| Formula | Space group | System | Functional | Remark | Volume [Å³/atom] | observed |
|---|---|---|---|---|---|---|
| Li2SiSO6 | R3 | - | MS2 | - | 8 | - |
| NiAs-type NbS | P63/mmc | - | DFT-HSE06 | - | 15 | volume 15.42 Å³/atom (diffraction) |
| KAlBiH | P3m1 | - | PET-OMat-S (machine-learned potential) | - | 28 | - |
| beta-O | - | +2% equibiaxial strain in (0001) | rVV10 | doubtful: two programs disagree under rVV10 | 18 | - |
| MnCo3 | P63/mmc | -2% equibiaxial strain in (0001) | DFT-PBEsol | - | 10 | - |
| D022 ZrAl3 | I4/mmm | - | DFT (LDA) | - | 17 | - |
| Ta2WCo5 | Pmmm | at 8 GPa | EAM (force field) | doubtful: it relaxed to a cell whose proportions differ from the given one's by over 8% | 13 | - |
| VPd3 | P63/mmc | - | DFT-PBEsol | - | 14 | VPd3 (I4/mmm): volume 14.34 Å³/atom (diffraction) |
| NaAuO2 | Cmcm | under uniaxial strain of +1% in the [010] direction | DFT-PBEsol | - | 15 | - |
| LiAlSe2 | Fdd2 | - | DFT (LDA) | - | 22 | - |
| La2Pt3ZnSn4 | P-4m2 | - | DFT-PBEsol | - | 22 | - |
| Ca6CTeCl6 | P4/mmm | - | DFT (LDA) | - | 25 | - |
| zircon LuVO4 | - | under uniaxial strain of -0.5% in the [110] direction | SevenNet-0 (machine-learned potential) | - | 13 | unstrained LuVO4 (I41/amd): volume 12.80 Å³/atom (298 K, diffraction) |
| Fe5InAl4 | P4/mmm | - | DFT-PBEsol | - | 13 | - |
| Hg2SnS2Te | I4/mmm | - | DFT-PBEsol | - | 24 | - |
| CH6N4O4 | P21/c | at 6 GPa | HSE06+D3 | - | 7 | CH6N4O4 (P21/c) at ambient pressure: volume 9.09 Å³/atom (296 K, diffraction) |